At the HSEsol level, KTaO3 [Pm-3m] (-0.5% biaxial strain in the (110) plane) shows a computed direct band gap of 4.049 eV. In experiments on unstrained KTaO3 (Pm-3m), the smallest direct gap is 4.35 eV (single crystal, spectroscopic ellipsometry).

According to rVV10, C5H10N2NiO8 [P-1] has a maximum spin magnetic moment on a single atom of 1.635 μB.

At the revPBE0 level, AuCl₃ [P2₁/c] ((001) biaxial strain, ε = +2.25%) shows a computed direct band gap of 3.307 eV and a median of the energy distribution of optical transitions of 7.995 eV.

According to AM05, VCo [P4/nmm] has an electronic DOS in a window of about ±0.2 eV centered on the Fermi energy of 1.206 states/eV per atom, an average Fermi velocity of 1.732 10⁵ m/s, a spin polarisation in the vicinity of the Fermi level of -50.52 % and a maximum spin magnetic moment on a single atom of 0.960 μB.

At the MACE-MPA-0+D3(BJ) (machine-learned potential) level, C₄H₅F₂NO₂ [P2₁/c] (4.5 GPa) shows a cell volume per atom of 8.2 Å^3/atom. When C4H5F2NO2 (P21/c) at ambient pressure is measured, the volume is 9.49 Å³/atom (293 K, diffraction).

At the r²SCAN level, BaGd₂S₃ [C2/m] shows a magnetic moment of 0.00 μB per atom.

According to PBEsol, V₆MoFe [P4/mmm] ((001) biaxial strain, ε = +0.8%) has a cell volume per atom of 12.9 Å^3/atom.

At the PBEsol level, MgTa₂B₆ [P6/mmm] shows a frequency of the lowest Γ-point optical mode (negative values denote imaginary frequencies) of 179.2 cm-1.

According to HSE06, W₂MoAl₇Co [Cm] has a cell volume per atom of 14.4 Å^3/atom.

At the mBEEF level, InPF₆ [R3̄] shows an E_f of -2.63 eV atom⁻¹.

At the SCAN level, Ir4Zn3In3 [P2/m] (remark: doubtful: it includes the strain energy of another functional's geometry) shows an E_f of -0.07 eV atom⁻¹.

According to PBEsol+DMFT, Hf₂Co₃NiSi₄ [P4̄m2] has a long-time d-shell moment in the paramagnet (maximum over sites) of 0.333 μB, a maximum instantaneous local moment of a d shell of 1.371 μB and a mass enhancement factor of 1.348.

According to HSEsol, Hf₂TiSe₆ [C2/m] (+1% axial strain in the [010] direction) has a computed energy band gap of 0.61 eV.

At the OFR2 level, CuSiS₂Se [C2/m] (remark: doubtful: it includes the strain energy of another functional's geometry) shows an E_f of -0.41 eV atom⁻¹.

According to r²SCAN, Sc₂Ti₂Ni₇Pd₅ [I4̄2m] ((001) biaxial strain, ε = +1.5%) has a cell volume per atom of 13.5 Å^3/atom.

According to r²SCAN, Mg₂SiGeP₂As₂ [P1] (P1 atomic arrangement with 50% mixed pairs) has a cell volume per atom of 22.6 Å^3/atom.

According to PBEsol, MnFeCo₁₆ [C2/m] has a magnetic moment of 1.72 μB per atom.

At the r²SCAN level, Sr₃Sb₂O₈ [R3̄m] ((0001) biaxial strain, ε = +2%) (remark: doubtful) shows a hole effective mass (harmonic mean over directions) of 2.943 m₀.

According to HSE06, SiBi4Te7 [P-3m1] has a computed energy band gap of 0.92 eV.

According to r2SCAN0, Cd3Hg3Se2Te4 [Cm] has a computed direct band gap of 1.392 eV.

According to r²SCAN, AgCu₈ [C2/m] (remark: doubtful: the k-mesh, or the interpolation on it, may be too coarse) has an electronic DOS in a window of about ±0.2 eV centered on the Fermi energy of 0.298 states/eV per atom.

According to PBEsol, Zn3CdS2Se2 [R-3m] has a cell volume per atom of 18.0 Å^3/atom.

At the optB88-vdW level, Ni2GeS4 [Fd-3m] shows an electronic DOS in a window of about ±0.4 eV centered on the Fermi energy of 0.697 states/eV per atom.

According to HSE03, CdAl₂O₄ [Imma] (remark: without LO-TO splitting) has a maximum zone-center phonon frequency (no LO-TO splitting) of 737 cm-1.

According to PBEsol, Cs₂MnI₆ [Fm3̄m] has a magnetic moment of 0.34 μB per atom.

According to PBEsol, V2CoNi3 [P4/mmm] has a K_0 of 228 GPa.

According to MACE-MPA-0 (machine-learned potential), NiAg₆ [I4/mmm] has a K_0 of 89 GPa.

At the PBEsol level, Ir2Bi5O12 [C2/m] shows a lattice parameter a of 12.64 angstrom, a lattice parameter b of 6.157 angstrom, a unit-cell parameter c of 7.324 angstrom, a density ρ of 9.859 g cm⁻³, a ⟨d_NN⟩ of 2.166 angstrom and a cell angle beta (conventional cell) of 106.7 degrees.

According to HISS, CoSnF₆ [I4/m] (AFM stacking of FM (110) layers) has a magnetic moment of 0.00 μB per atom.

According to r²SCAN, NbW₄Mo₅ [P4/mmm] (-1% axial strain in the [001] direction) has a strain energy of 2.318 meV per atom and a tension-positive uniaxial stress of -4.560 GPa.

At the PBEsol level, Fe₅Co₄Ni [P4/m] (shear strain of +4.5% between the [100] and [001] directions) shows a magnetic moment of 2.11 μB per atom. When unstrained Fe5Co4Ni (alloy, Im-3m) is measured, the saturation moment per atom is 2.126 μB (300 K, VSM saturation at room temperature).

According to PBEsol, Ga2AlN3 [P3m1] (-1% biaxial strain in the (0001) plane) has a strain energy of 3.445 meV per atom and a half-trace of the in-plane stress tensor (compression negative) of -4.521 GPa.